Computed values

1. orthorhombic HgCd₂MgTe₄ (Amm2, No. 38): r2SCAN lowest q = 0 optical phonon frequency ν_opt (minus sign if imaginary) 21.33 cm⁻¹, mean phonon thermal conductivity κph at a temperature of 300 K 1.838 W/m-K, lattice thermal conductivity (κxx + κyy + κzz)/3 at room temperature with one isotope per element 1.856 W/m-K
2. tetragonal AlTa (P4/nmm, No. 129): r2SCAN in-plane ρλ product 9.960 10⁻¹⁶ Ω m², ρ0 × λ (∥ c) 12.93 10⁻¹⁶ Ω m²
3. monoclinic ThCaRb₂Se₄ (P2/m, No. 10): TASK electron effective mass 1.26 m_e
4. L21 AlCu₂Hf: optB88-vdW volume per atom 15.1 Å³ per atom
5. rhombohedral GaInSe₂ (R3m, No. 160): r2SCAN lowest q = 0 optical phonon frequency ν_opt (minus sign if imaginary) 45.23 cm⁻¹
6. monoclinic MoTaTi₂C₄ (P2/m, No. 10): PET-OMat-S (machine-learned potential) (remark: without LO-TO splitting) highest phonon wavenumber at q = 0 (without LO–TO splitting) 724 cm⁻¹
7. rhombohedral Mo₃Ta₂ (R3̄m, No. 166), cell parameters taken from V₂Mo₃: r2SCAN (remark: without LO-TO splitting) highest phonon wavenumber at q = 0 (without LO–TO splitting) 297 cm⁻¹
8. tetragonal Ga₂In (I4/mmm, No. 139): PBEsol near-Fermi-level density of states (DOS, window half-width ≈ 0.2 eV) 0.373 states/eV per atom, ⟨vF⟩ 11.86 10⁵ m/s, ħω_p (directional average) 10.79 eV, Drude plasma frequency for light polarized in the basal plane 11.14 eV, bare c-axis plasma frequency ωp,c 10.06 eV, ⟨ρλ⟩ (orientational average) 6.565 10⁻¹⁶ Ω m²
9. wurtzite CdSe (P6₃mc, No. 186): PBEsol volume per atom 28.1 Å³ per atom; vs experimental value: volume = 28.05 Å³/atom (diffraction)
10. hexagonal InScS₂ (P6₃/mmc, No. 194): TM heat of formation -1.39 eV per atom
11. cubic CuPd₂Cd (Fm3̄m, No. 225): AM05 (remark: without LO-TO splitting) highest phonon wavenumber at q = 0 (without LO–TO splitting) 203 cm⁻¹
12. CaF2-type CoSi₂, +2% (001) biaxial strain, out-of-plane dimension fixed: GFN1-xTB (tight binding) strain energy per atom 11.87 meV/atom, average in-plane stress (tensile positive) 6.475 GPa
13. orthorhombic Ni₂Te (Cmcm, No. 63), under biaxial strain of +0.5% in the (010) plane: HSE12 calculated energy gap 0.00 eV
14. FeB2 (Pmmn): HSEsol near-Fermi-level density of states (DOS, window half-width ≈ 0.4 eV) 0.109 states/eV per atom
15. rhombohedral Pb₂RuSrO₆ (R3̄, No. 148): PBEsol lowest q = 0 optical phonon frequency ν_opt (minus sign if imaginary) 76.34 cm⁻¹
16. tetragonal PtRu (P4/mmm, No. 123): vdW-DF3-opt2 near-Fermi-level density of states (DOS, window half-width ≈ 0.2 eV) 1.383 states/eV per atom, ⟨vF⟩ 4.719 10⁵ m/s
17. trigonal Al₂GaSc₃N₆ (P3m1, No. 156), cell parameters taken from In₃GaAl₂N₆: PBEsol lowest q = 0 optical phonon frequency ν_opt (minus sign if imaginary) 68.82 cm⁻¹
18. hexagonal CuCsS (P6₃/mmc, No. 194): r2SCAN hole effective mass mh* harmonically averaged over directions 0.352 m_e
19. trigonal Eu₂O₂Se (P3̄m1, No. 164), -3% strain along [112̄0], no Poisson relaxation: HSE06 largest local spin magnetic moment μ_spin 5.964 Bohr magnetons, strain energy per atom 9.840 meV/atom, tension-positive uniaxial stress -5.961 GPa
20. monoclinic TiPbK₂Te₄ (P2/m, No. 10): PBEsol heat of formation -0.72 eV per atom
21. Ti2NiH2 (I4/mmm): PBEsol (remark: without LO-TO splitting) highest phonon wavenumber at q = 0 (without LO–TO splitting) 1286 cm⁻¹
22. orthorhombic RuTa₂Ti (Immm, No. 71): r2SCAN near-Fermi-level density of states (DOS, window half-width ≈ 0.2 eV) 0.522 states/eV per atom, ⟨vF⟩ 5.469 10⁵ m/s, ħω_p (directional average) 5.490 eV, ⟨ρλ⟩ (orientational average) 10.44 10⁻¹⁶ Ω m²
23. Na2PtI6 (R-3), -1.5% uniaxial strain along [11-20]: rVV10 volume per atom 34.8 Å³ per atom
24. SrTe (P63/mmc), at 1.5 GPa: LDA volume per atom 34.1 Å³ per atom